DFT results

| Compound | Symmetry | Case | observed | Theory | Calculated electronic band gap [eV] |
|---|---|---|---|---|---|
| rhodium diarsenide (RhAs<sub>2</sub>) | P2<sub>1</sub>/c | - | optical gap 1.15 eV (300 K, direct) | evGW0@r²SCAN | 0.91 |
| Ca<sub>3</sub>SSe<sub>2</sub> | P-3m1 | under 0.5 GPa pressure | - | DD-RSH-CAM | 3.59 |
| B20 cobalt monosilicide | P2<sub>1</sub>3 | +2.4% axial strain in the [110] direction | - | HSE06 hybrid DFT | 0.00 |
| CuZnSb | Cmcm | at the lattice parameters of CuZnBi | - | DFT-LDA | 0.00 |
| Hf<sub>4</sub>PbGe | I422 | - | - | HSE06 hybrid DFT | 0.00 |
| VWIrPt | Pmmm | - | - | HSE06 hybrid DFT | 0.00 |
| MgAg<sub>2</sub>SiSe<sub>4</sub> | I-42m | -3% axial strain in the [001] direction | - | N12-SX | 1.90 |
| GaAl<sub>2</sub>N<sub>3</sub> | P3m1 | - | GaAl2N3 (alloy, P63mc): band gap 4.87 eV (film, optical transmittance and reflectance) | r²SCAN0 | 5.37 |
| SrLa<sub>2</sub>Se<sub>3</sub> | P-3m1 | - | - | HSE06 hybrid DFT | 0.00 |
| BaIrNiCu | R3m | - | - | HSE12+SOC | 0.00 |
| KAgSe | P4/nmm | - | - | DD-PBE0 | 1.56 |
| Na<sub>2</sub>Mg<sub>2</sub>Si<sub>2</sub>O<sub>7</sub> | P-31m | - | - | PBE0 | 6.61 |
| Mg<sub>2</sub>Cd<sub>3</sub>HgS<sub>6</sub> | P3m1 | - | - | r2SCAN meta-GGA | 1.33 |
| KNaSe<sub>6</sub>At<sub>2</sub> | R3 | - | - | HSE06 hybrid DFT | 1.99 |
| CaMgTe2 | R-3m | -3.6% biaxial strain in the (0001) plane, other dimensions held | - | GLLB-SC | 2.93 |
| Na<sub>2</sub>Li<sub>2</sub>CaP<sub>2</sub> | R-3m | at the lattice parameters of Na<sub>2</sub>Li<sub>2</sub>SrP<sub>2</sub> | - | HSE06 hybrid DFT | 1.73 |
| InAl2N3 | P-3m1 | - | - | HSE06 hybrid DFT | 3.83 |
| Lu<sub>3</sub>FeSb | Pm-3m | - | - | HSEsol | 0.00 |
| Y<sub>2</sub>AlSi<sub>2</sub> | Immm | -0.5% (001) biaxial strain | - | HISS | 0.00 |
| In<sub>3</sub>Ga<sub>4</sub>P<sub>6</sub>As | R3m | - | - | RS-DDH | 1.34 |
| Sr<sub>2</sub>AgAuO<sub>4</sub> | C2/m | +0.5% (100) biaxial strain | - | HSE06 hybrid DFT | 1.92 |
| chalcopyrite CuGaSe2 | I-42d | +0.5% biaxial strain in the (100) plane | unstrained CuGaSe2 (chalcopyrite, I-42d): band gap 1.68 eV | HISS | 1.95 |
| HgO | R3m | - | HgO (Pnma): band gap 2.19 eV (powder, photoconductivity) | LDA (VWN) | 0.00 |
| TaCu<sub>5</sub> | P4/mmm | - | - | HSE06 hybrid DFT | 0.00 |